formula  symmetry  method  remark  result  measured
Y3SbO7  Cmcm, orthorhombic  DFT-HSE06  -  high-frequency dielectric constant 3.74; n 1.93; linear birefringence 0.007; sub-gap reflectivity R 0.101; electronic polarisability 16.6 Å³ per formula unit  -
CsGaUO2(PO4)2  P-1, triclinic  DFT-HSE06  -  high-frequency dielectric constant 2.47; n 1.57; linear birefringence 0.062; sub-gap reflectivity R 0.050; electronic polarisability 20.5 Å³ per formula unit  -
magnesium tellurite  Pnma, orthorhombic  DFT-r2SCAN  -  high-frequency dielectric constant 4.32; vibrational part of the static dielectric constant 10.3; n 2.08; linear birefringence 0.189; sub-gap reflectivity R 0.123; electronic polarisability 7.60 Å³ per formula unit  -
Nd4N2Se3  C2/c  DFT-HSE06  -  high-frequency dielectric constant 6.71; n 2.59; linear birefringence 0.065; sub-gap reflectivity R 0.196; electronic polarisability 34.0 Å³ per formula unit  -
antifluorite potassium hexachloropalladate(IV)  -  DFT-HSE06  -  high-frequency dielectric constant 3.39; n 1.84; linear birefringence 0.000; sub-gap reflectivity R 0.088; electronic polarisability 24.6 Å³ per formula unit  -
V3WSe8  Cm, monoclinic  r²SCAN+U+rVV10 and PBEsol+U  -  high-frequency dielectric constant 23.8; vibrational part of the static dielectric constant 0.18; n 4.88; linear birefringence 2.994; sub-gap reflectivity R 0.435; electronic polarisability 52.7 Å³ per formula unit  -
ZnCo2S4  Fd-3m  DFT-HSE06  -  high-frequency dielectric constant 9.20; n 3.03; linear birefringence 0.000; sub-gap reflectivity R 0.254; electronic polarisability 19.2 Å³ per formula unit  -
YZrO3  C2  DFT-HSE06  -  high-frequency dielectric constant 5.93; n 2.43; linear birefringence 0.129; sub-gap reflectivity R 0.174; electronic polarisability 10.3 Å³ per formula unit  -
lithium aluminum selenide  Pna2_1, orthorhombic  DFT-HSE06  -  high-frequency dielectric constant 4.50; n 2.12; linear birefringence 0.039; sub-gap reflectivity R 0.129; electronic polarisability 12.0 Å³ per formula unit  -
NASICON-type RbSn2(PO4)3  -  DFT-HSE06  -  high-frequency dielectric constant 2.70; n 1.64; linear birefringence 0.027; sub-gap reflectivity R 0.059; electronic polarisability 20.9 Å³ per formula unit  -
SrZrV2O8  C2/m  DFT-HSE06  -  high-frequency dielectric constant 3.47; n 1.86; linear birefringence 0.082; sub-gap reflectivity R 0.091; electronic polarisability 20.0 Å³ per formula unit  -
MnS6F2  C2/m, monoclinic  DFT-HSE06  -  high-frequency dielectric constant 4.16; n 2.04; linear birefringence 0.235; sub-gap reflectivity R 0.117; electronic polarisability 20.4 Å³ per formula unit  -
VF4  P21/c  PBEsol+U  -  high-frequency dielectric constant 2.57; n 1.60; linear birefringence 0.079; sub-gap reflectivity R 0.054; electronic polarisability 5.84 Å³ per formula unit; highest infrared-active longitudinal optical mode frequency 859 1/cm  -
NdPO4  P21/c  DFT-r2SCAN  -  high-frequency dielectric constant 3.31; vibrational part of the static dielectric constant 7.49; n 1.82; linear birefringence 0.069; sub-gap reflectivity R 0.084; electronic polarisability 7.65 Å³ per formula unit  refractive index 1.793 (monazite, at 589 nm, least principal value, natural mineral)
Cu(AsF6)2  P-1  r²SCAN+rVV10 and HSE06  -  high-frequency dielectric constant 2.16; vibrational part of the static dielectric constant 2.16; n 1.47; linear birefringence 0.033; sub-gap reflectivity R 0.036; electronic polarisability 11.7 Å³ per formula unit  -
La5V2O12  C2  DFT-HSE06  -  high-frequency dielectric constant 4.17; n 2.04; linear birefringence 0.164; sub-gap reflectivity R 0.117; electronic polarisability 35.1 Å³ per formula unit  -
SrInNbO5  C2/c, monoclinic  DFT-HSE06  -  high-frequency dielectric constant 3.97; n 1.99; linear birefringence 0.074; sub-gap reflectivity R 0.110; electronic polarisability 14.2 Å³ per formula unit  -
C5A3 (pentacalcium trialuminate)  -  DFT-HSE06  -  high-frequency dielectric constant 2.81; n 1.68; linear birefringence 0.005; sub-gap reflectivity R 0.064; electronic polarisability 28.5 Å³ per formula unit  -
MgHgS2  Cm  DFT-r2SCAN  -  high-frequency dielectric constant 5.61; vibrational part of the static dielectric constant 6.22; n 2.37; linear birefringence 0.074; sub-gap reflectivity R 0.165; electronic polarisability 14.0 Å³ per formula unit  -
Zn2MnSe3  Cc, monoclinic  r²SCAN and PBEsol+U  -  high-frequency dielectric constant 6.89; vibrational part of the static dielectric constant 2.92; n 2.62; linear birefringence 0.006; sub-gap reflectivity R 0.201; electronic polarisability 22.3 Å³ per formula unit  -
bismuth oxide  Pbcn, orthorhombic  DFT-HSE06  -  high-frequency dielectric constant 5.16; n 2.27; linear birefringence 0.213; sub-gap reflectivity R 0.151; electronic polarisability 12.2 Å³ per formula unit  Bi2O3 (P21/c): refractive index 2.45 (at 589 nm)
15R-silicon carbide  -  DFT-r2SCAN  -  high-frequency dielectric constant 6.61; vibrational part of the static dielectric constant 3.33; n 2.57; linear birefringence 0.043; sub-gap reflectivity R 0.194; electronic polarisability 3.22 Å³ per formula unit  electronic permittivity 6.52 (15R, in the basal plane, 300 K), refractive index 2.6503 (15R, at 589 nm, in the basal plane, prism minimum deflection); SiC (15-layer polytype, R3m): size of the birefringence 0.0474 (doped, at 584 nm, interference fringes in a prism)
dicesium disulfide  Immm, orthorhombic  DFT-HSE06  -  high-frequency dielectric constant 2.90; n 1.70; linear birefringence 0.081; sub-gap reflectivity R 0.068; electronic polarisability 15.3 Å³ per formula unit  -
Mg(XeF2)2(AsF6)2  Pbam  r²SCAN and r²SCAN+rVV10  -  high-frequency dielectric constant 2.10; vibrational part of the static dielectric constant 1.98; n 1.45; linear birefringence 0.111; sub-gap reflectivity R 0.034; electronic polarisability 21.3 Å³ per formula unit  -
BaCo(SO4)2  P-1, triclinic  DFT-HSE06  -  high-frequency dielectric constant 2.61; n 1.62; linear birefringence 0.035; sub-gap reflectivity R 0.055; electronic polarisability 14.0 Å³ per formula unit  -
alpha′H-dicalcium silicate  -  DFT-r2SCAN  has imaginary modes  high-frequency dielectric constant 2.99; n 1.73; linear birefringence 0.006; sub-gap reflectivity R 0.072; electronic polarisability 8.67 Å³ per formula unit; highest infrared-active longitudinal optical mode frequency 1017 1/cm  refractive index 1.645 (powder, at 589 nm, middle principal value, petrographic microscope), size of the birefringence 0.012 (γ)
alpha-lithium aluminum hexahydride  -  DFT-HSE06  -  high-frequency dielectric constant 3.48; n 1.87; linear birefringence 0.030; sub-gap reflectivity R 0.091; electronic polarisability 9.36 Å³ per formula unit  -
BiMgO(PO4)  P2_1/c, monoclinic  DFT-r2SCAN  -  high-frequency dielectric constant 3.49; vibrational part of the static dielectric constant 9.63; n 1.87; linear birefringence 0.104; sub-gap reflectivity R 0.092; electronic polarisability 11.0 Å³ per formula unit  -
MgNiSiO4  Pnma, orthorhombic  r²SCAN+U and HSE06  -  high-frequency dielectric constant 3.11; vibrational part of the static dielectric constant 3.94; n 1.76; linear birefringence 0.003; sub-gap reflectivity R 0.076; electronic polarisability 7.04 Å³ per formula unit  -
ZnCoF5  C2/c, monoclinic  r²SCAN+U and HSE06  -  high-frequency dielectric constant 2.58; vibrational part of the static dielectric constant 9.32; n 1.61; linear birefringence 0.127; sub-gap reflectivity R 0.054; electronic polarisability 6.98 Å³ per formula unit  -
Ba2InMoO6  I4/mmm, tetragonal  r²SCAN+U and HSE06  -  high-frequency dielectric constant 4.60; vibrational part of the static dielectric constant 21.8; n 2.14; linear birefringence 0.016; sub-gap reflectivity R 0.132; electronic polarisability 18.4 Å³ per formula unit  -
BaAg2SnSe4  I222  DFT-HSE06  -  high-frequency dielectric constant 6.70; n 2.59; linear birefringence 0.268; sub-gap reflectivity R 0.196; electronic polarisability 34.8 Å³ per formula unit  -